Simulation summary

compound; space group; system; method; remark; result; lab value
RuPdGe; P63/mmc, no. 194; -; PBEsol; -; "density of states within about 0.2 eV of the Fermi level 0.772 states/eV per atom; Drude plasma energy (mean over directions) 4.015 eV; Drude plasma energy (along c) 4.373 eV; resistivity times mean free path, ρλ (mean over directions) 11.30 10⁻¹⁶ Ω m²; resistivity times mean free path, ρλ (in the basal plane) 14.34 10⁻¹⁶ Ω m²; resistivity times mean free path, ρλ (along c) 7.939 10⁻¹⁶ Ω m²"; -
ZnRh2Pt; Cmmm, no. 65; -; MACE-MPA-0 (machine-learned potential); -; formation energy -0.21 eV/atom; -
ScZr5C3; Cm, no. 8; -; PET-OMat-S (machine-learned potential); -; "shear modulus (Hill average) 48.40 GPa; Young's modulus (Hill average) 127.2 GPa; highest zone-centre vibration of the computed cell 564.5 cm⁻¹; energy of mixing from Sc2C and Zr2C in the R-3m structure -0.007 meV/atom; Poisson's ratio (Hill average) 0.314; longitudinal speed of sound in a polycrystal 5.594 km/s"; -
niobium diphosphide; Immm, no. 71; -; HSEsol; -; calculated band gap 0.00 eV; -
CsRbNa2S2; P4mm; -; r2SCAN+D3(BJ); -; formation energy -1.36 eV/atom; -
Pd3Se2; R32; -; MACE-MPA-0 (machine-learned potential); -; volume 19.4 Å³/atom; -
Al5Ir; I4/mcm, no. 140; -; r2SCAN; -; volume 16.6 Å³/atom; -
CuAlSnS4; I-4; -; HISS; -; lowest optical phonon at the zone centre (negative if imaginary) 91.22 cm⁻¹; -
Sn5Ni4Ge3; P-43m, no. 215; +0.8% uniaxial strain along [001]; r2SCAN; without LO-TO splitting; highest zone-center phonon frequency 217 cm-1; -
Hg2Zr3Hf; P4mm, no. 99; -; optB88-vdW; -; volume 21.9 Å³/atom; -
Al2Cd2Se5; P-3m1, no. 164; on the lattice of Mg2Al2Se5; r2SCAN; -; calculated smallest direct gap 1.225 eV; -
Ca2N2F; C2/c, no. 15; +2% biaxial strain in the (001) plane; r2SCAN; without LO-TO splitting; highest zone-center phonon frequency 1230 cm-1; -
TeSe3O8; Ama2, no. 40; -; r2SCAN+D3(BJ); -; volume 15.0 Å³/atom; -
YKTe2; P-3m1, no. 164; -; PBEsol; -; static dielectric constant 13.6; -
zinc tin nitride; R-3m, no. 166; -; r2SCAN; -; "density 7.871 g/cm³; mean distance to the nearest neighbour 2.221 Å; lattice constant a 3.167 Å; lattice constant c 15.45 Å; mean distance from the Sn site to its 6 nearest neighbours 2.205 Å"; -
FeSi-type RuGe; -; +1.5% biaxial strain in the (111) plane; r2SCAN; -; "lattice constant a 4.889 Å; density 9.875 g/cm³; mean distance to the nearest neighbour 2.457 Å; shortest distance from Ru to its first shell of neighbours 2.434 Å; longest distance from Ru to its first shell of neighbours 3.017 Å; strain normal to the (111) plane -0.847 %"; unstrained RuGe (FeSi type, P213): a = 4.846 Å (x-ray diffraction)
thorium nitride chloride; R-3m, no. 166; -; PBEsol; -; highest zone-centre vibration of the computed cell 594.1 cm⁻¹; -
2H-niobium(IV) sulfide; -; +3% uniaxial strain along [11-20]; rVV10; -; "density of states within about 0.2 eV of the Fermi level 0.984 states/eV per atom; energy relative to the unstrained cell 7.515 meV/atom; uniaxial stress, positive in tension 3.937 GPa"; -
Mg3Zn4S5Se2; R3m; -; sX-LDA; -; calculated smallest direct gap 2.580 eV; -
Li3CoO4; Cmmm; -; OFR2; not the ground state; formation energy -1.59 eV/atom; -
Al2NP; Pmc21, no. 26; -; PBEsol; doubtful; "mean electronic relative permittivity 7.858; long-wavelength refractive index (mean over directions) 2.803"; -
GaCuC4P2N2; Cmm2, no. 35; -; r2SCAN+D3(BJ)-ATM; doubtful: it relaxed to a cell whose proportions differ from the given one's by over 8%; static dielectric constant 3.9; -
La3AuGa2; P4/mmm; -1.5% biaxial strain in the (001) plane; HSE06; -; "density of states within about 0.2 eV of the Fermi level 0.689 states/eV per atom; energy relative to the unstrained cell 1.379 meV/atom; mean in-plane stress, positive in tension -0.382 GPa"; -
Li4RbCsAs2; Pmm2, no. 25; -; PBEsol; -; bulk modulus 20 GPa; -
Hg7S2Se3Te2; R3m; -; PET-MAD-S 1.6+D3(BJ) (machine-learned potential); -; "shear modulus (Hill average) 12.34 GPa; Young's modulus (Hill average) 34.08 GPa; elastic constant C11 68.65 GPa; elastic constant C12 37.66 GPa; elastic constant C13 34.49 GPa; elastic constant C33 77.06 GPa"; -
Hf2S3Te; P3m1, no. 156; -; HSE06; doubtful: it includes the strain energy of another functional's geometry; formation energy -1.54 eV/atom; -
La2CaGeO; P4/mmm, no. 123; -; HSE06; doubtful: it includes the strain energy of another functional's geometry; formation energy -1.47 eV/atom; -
HfV4Se10; P-3m1; -; HSE06; -; net magnetic moment 0.27 μB/atom; -
PdCr4; Fmmm, no. 69; -; HSE03; -; calculated band gap 0.00 eV; -
Al4AsSbBi2; P2/m, no. 10; at 2 GPa; r2SCAN; without LO-TO splitting; highest zone-center phonon frequency 285 cm-1; -
pyrite-type silicon(IV) oxide; Pa-3, no. 205; at 1.5 GPa; r2SCAN; -; calculated smallest direct gap 5.446 eV; SiO2 (P42/mnm) at ambient pressure: optical gap = 8.75 eV (single crystal, 290 K, optical absorption threshold)
SrSnTeO6; P312; -; HSE06; -; calculated band gap 4.60 eV; -